Crystal & Symmetry & Case & measured & Method & Remark & Result \\
\hline
rhombohedral cesium dichloroiodate (CsICl$_{2}$) & R$\bar{3}$m, rhombohedral & [0001], [1$\bar{1}$00] shear strain component = +4.5% & - & r2SCAN & - & lowest Γ-point phonon frequency excluding acoustic modes (imaginary reported as negative) 45.84 cm⁻¹ \\
tetragonal ZnCa$_{2}$N$_{2}$ & I4/mmm, tetragonal & ε_[110] = +2.4%, uniaxial & - & r2SCAN & - & lowest Γ-point phonon frequency excluding acoustic modes (imaginary reported as negative) 146.8 cm⁻¹; one-third of the trace of the high-frequency dielectric tensor 5.708; polarization-averaged long-wavelength refractive index 2.389 \\
orthorhombic ordered Sn$_{0.5}$Ge$_{0.25}$Si$_{0.25}$ & Pmm2, orthorhombic & - & - & LDA & - & lowest Γ-point phonon frequency excluding acoustic modes (imaginary reported as negative) 50.23 cm⁻¹ \\
tungsten(IV) selenide (WSe$_{2}$) & - & freestanding sheet, +1% equibiaxial in-plane strain & - & PBE & - & lowest Γ-point phonon frequency excluding acoustic modes (imaginary reported as negative) 167.4 cm⁻¹ \\
cubic WAgO$_{3}$ & Pm$\bar{3}$m, cubic & - & - & PBEsol & - & lowest Γ-point phonon frequency excluding acoustic modes (imaginary reported as negative) 77.17 cm⁻¹ \\
C15 Ir$_{2}$Y & - & -0.5% biaxial strain parallel to (001) & - & MACE-MPA-0 (machine-learned potential) & - & lowest Γ-point phonon frequency excluding acoustic modes (imaginary reported as negative) 76.91 cm⁻¹ \\
hexagonal Ga$_{2}$Zn$_{2}$O$_{5}$ & P6$_{3}$/mmc, hexagonal & - & - & SevenNet-0 (machine-learned potential) & - & lowest Γ-point phonon frequency excluding acoustic modes (imaginary reported as negative) 34.76 cm⁻¹ \\
rhombohedral WAl$_{6}$O$_{12}$ & R$\bar{3}$, rhombohedral & - & - & PBEsol & - & lowest Γ-point phonon frequency excluding acoustic modes (imaginary reported as negative) 189.5 cm⁻¹; one-third of the trace of the high-frequency dielectric tensor 4.305; polarization-averaged long-wavelength refractive index 2.075; signed birefringence (n$_{ε}$ − n$_{ω}$) -0.040 \\
rhombohedral BiCa$_{3}$PO$_{8}$ & R3m, rhombohedral & - & - & SevenNet-0 (machine-learned potential) & - & lowest Γ-point phonon frequency excluding acoustic modes (imaginary reported as negative) -206.5 cm⁻¹ \\
tetragonal GaZn$_{2}$Mg$_{6}$N & P4/mmm, tetragonal & - & - & PBE & - & lowest Γ-point phonon frequency excluding acoustic modes (imaginary reported as negative) -127.5 cm⁻¹ \\
Mn3Co3GaSi & P4mm & - & - & SevenNet-l3i5 (machine-learned potential) & doubtful: it relaxed to a cell whose proportions differ from the given one's by over 8% & lowest Γ-point phonon frequency excluding acoustic modes (imaginary reported as negative) 126.2 cm⁻¹ \\
rhombohedral Y$_{2}$InSc$_{2}$N$_{5}$ & R$\bar{3}$m, rhombohedral & - & - & PET-OMat-S (machine-learned potential) & - & lowest Γ-point phonon frequency excluding acoustic modes (imaginary reported as negative) 81.10 cm⁻¹ \\
NaMoS3 & Pm-3m & at 6 GPa & - & MACE-MPA-0 (machine-learned potential) & - & lowest Γ-point phonon frequency excluding acoustic modes (imaginary reported as negative) -140.7 cm⁻¹ \\
rhombohedral Mg$_{2}$SiGeO$_{6}$ & R3, rhombohedral & - & - & MACE-MPA-0 (machine-learned potential) & - & lowest Γ-point phonon frequency excluding acoustic modes (imaginary reported as negative) 202.1 cm⁻¹ \\
cubic cobalt monogermanide (CoGe) & P2$_{1}$3, cubic & at the lattice parameters of CoSi & - & PET-MAD-S 1.6 (machine-learned potential) & - & lowest Γ-point phonon frequency excluding acoustic modes (imaginary reported as negative) 177.7 cm⁻¹ \\
rhombohedral ordered Ga$_{0.5}$Al$_{0.5}$N & R3m, rhombohedral & ε_[11$\bar{2}$0] = +1.5%, uniaxial & Ga0.5Al0.5N (alloy, P63mc): electronic permittivity 4.4 (film, in the basal plane, infrared ellipsometry) & PBEsol & - & lowest Γ-point phonon frequency excluding acoustic modes (imaginary reported as negative) 173.8 cm⁻¹; one-third of the trace of the high-frequency dielectric tensor 5.213 \\
Nb6BiSb & Pm-3 & - & - & PBEsol & - & lowest Γ-point phonon frequency excluding acoustic modes (imaginary reported as negative) 97.31 cm⁻¹ \\
hexagonal K$_{5}$SCl$_{3}$ & P$\bar{6}$2m, hexagonal & - & - & PET-OMAD-S (machine-learned potential) & - & lowest Γ-point phonon frequency excluding acoustic modes (imaginary reported as negative) -50.23 cm⁻¹ \\
TlNa2AgO2 & I4mm & - & - & PBE+D3 & - & lowest Γ-point phonon frequency excluding acoustic modes (imaginary reported as negative) 42.20 cm⁻¹ \\
Co2Ni3Si10 & R-3m & - & - & SevenNet-l3i5 (machine-learned potential) & - & lowest Γ-point phonon frequency excluding acoustic modes (imaginary reported as negative) 44.79 cm⁻¹ \\
cubic perovskite PbSnO3 & Pm-3m & - & - & PBE & - & lowest Γ-point phonon frequency excluding acoustic modes (imaginary reported as negative) -111.0 cm⁻¹; one-third of the trace of the high-frequency dielectric tensor 6.253 \\
orthorhombic ordered Hf$_{0.75}$Zr$_{0.25}$N & Cmmm, orthorhombic & - & - & PBEsol & - & lowest Γ-point phonon frequency excluding acoustic modes (imaginary reported as negative) 119.0 cm⁻¹ \\
orthorhombic Sn$_{4}$Ge$_{3}$Pb$_{3}$ & Imm2, orthorhombic & - & - & MACE-MPA-0 (machine-learned potential) & - & lowest Γ-point phonon frequency excluding acoustic modes (imaginary reported as negative) 14.15 cm⁻¹ \\
trigonal ordered In$_{0.5}$Al$_{0.5}$N & P3m1, trigonal & - & - & PBE & - & lowest Γ-point phonon frequency excluding acoustic modes (imaginary reported as negative) 144.5 cm⁻¹ \\
Ca3NBi & Pm-3m & on the lattice of Sr3NBi & - & PBEsol & - & lowest Γ-point phonon frequency excluding acoustic modes (imaginary reported as negative) 50.56 cm⁻¹ \\
trigonal TiSn$_{3}$S$_{4}$Se$_{4}$ & P$\bar{3}$m1, trigonal & - & - & PET-OMAD-S+D3(BJ) (machine-learned potential) & - & lowest Γ-point phonon frequency excluding acoustic modes (imaginary reported as negative) 23.46 cm⁻¹ \\
ScAg2 & I4/mmm & +1% uniaxial strain along [110] & - & PET-OMat-S (machine-learned potential) & - & lowest Γ-point phonon frequency excluding acoustic modes (imaginary reported as negative) 113.3 cm⁻¹ \\
tetragonal ordered In$_{0.5}$Ga$_{0.5}$Se & P4/mmm, tetragonal & - & - & PET-OMAD-S (machine-learned potential) & - & lowest Γ-point phonon frequency excluding acoustic modes (imaginary reported as negative) 42.88 cm⁻¹ \\
orthorhombic SiCO$_{4}$ & Cmmm, orthorhombic & - & - & MACE-MPA-0+D3(BJ) (machine-learned potential) & - & lowest Γ-point phonon frequency excluding acoustic modes (imaginary reported as negative) -540.4 cm⁻¹ \\
ErV2CoH6 & Amm2 & - & - & PET-OMat-S (machine-learned potential) & not the ground state & lowest Γ-point phonon frequency excluding acoustic modes (imaginary reported as negative) -545.6 cm⁻¹ \\
rhombohedral zinc silicon nitride (ZnSiN$_{2}$) & R$\bar{3}$m, rhombohedral & - & - & PET-OMat-S (machine-learned potential) & - & lowest Γ-point phonon frequency excluding acoustic modes (imaginary reported as negative) 85.22 cm⁻¹ \\
tetragonal VTaK$_{2}$O$_{6}$ & P4/mmm, tetragonal & - & - & PBE & - & lowest Γ-point phonon frequency excluding acoustic modes (imaginary reported as negative) -563.8 cm⁻¹ \\